Computed values

| compound | space group | case | measured | method | result |
|---|---|---|---|---|---|
| Nb$_2$Ti$_7$ | P$\bar{6}$m2 | +0.8% [0001] uniaxial strain | - | PET-OMat-S (machine-learned potential) | strain energy E$_s$ 0.788 meV per atom; uniaxial stress (tension positive) 1.802 GPa |
| Sn$_2$ZrHfO$_8$ | Pm | - | - | HSEsol | calculated band gap 4.32 eV |
| fcc Ir | Fm-3m | - | shear modulus 208 GPa (293 K), Young's modulus 517 GPa (fcc, 293 K, static), C11 580 GPa (single crystal, 300 K), C12 242 GPa (single crystal, 300 K) | vdW-DF2 | electronic DOS in a window of about ±0.2 eV centered on the Fermi energy 1.135 states/eV per atom; average band velocity magnitude at E$_F$ 6.731 10⁵ m/s; G$_{VRH}$ 146.2 GPa; E$_{VRH}$ 365.6 GPa; stiffness matrix element C11 390.8 GPa; stiffness matrix element C12 170.3 GPa |
| Ga$_3$Y | Pm$\bar{3}$m | at the lattice parameters of YAl$_3$ | - | DFT (LDA) | B$_0$ 79 GPa |